Computed values

When unstrained ZrSe3 (P21/m) is measured, the volume is 23.74 Å³/atom (diffraction). According to GFN1-xTB (tight binding), ZrSe$_{3}$ (zirconium triselenide) in Cmcm (under biaxial strain of -3% in the (010) plane) (remark: doubtful: it relaxed to a cell whose proportions differ from the given one's by over 8%) has a mean atomic volume of 21 Å³/atom.